Simulation summary

Crystal  Space group  System  Method  Computed minimum vertical band gap [eV]  observed
K2NaAsCl6  Fm-3m  at 4 GPa  GGA-PBEsol  3.244  -
ordered YIn₀.₅Ga₀.₅O₃  #187  -  GGA-PBEsol  2.401  -
InGa₅P₆  #156  under +3.6% shear between [11̄00] and [112̄0]  PBE0@PBE  2.228  -
GeSi2C3  P3m1  -  GGA-PBE  3.053  -
CaSn3O4  -  sheet, +1% biaxial strain in its plane  GGA-PBE  1.884  -
lithium indium telluride  #160  +2% isotropic strain within the (0001) plane  mBJ  0.552  unstrained LiInTe2 (tetragonal, I-42d): band gap 1.5 eV (direct)
zinc silicon nitride  #156  +2.4% isotropic strain within the (0001) plane  PBE0@PBE  2.685  -
ordered Ga₀.₈Al₀.₂N  #119  -  GGA-PBE  1.935  Ga0.8Al0.2N (alloy, P63mc): band gap 3.81 eV (film, photoluminescence peak)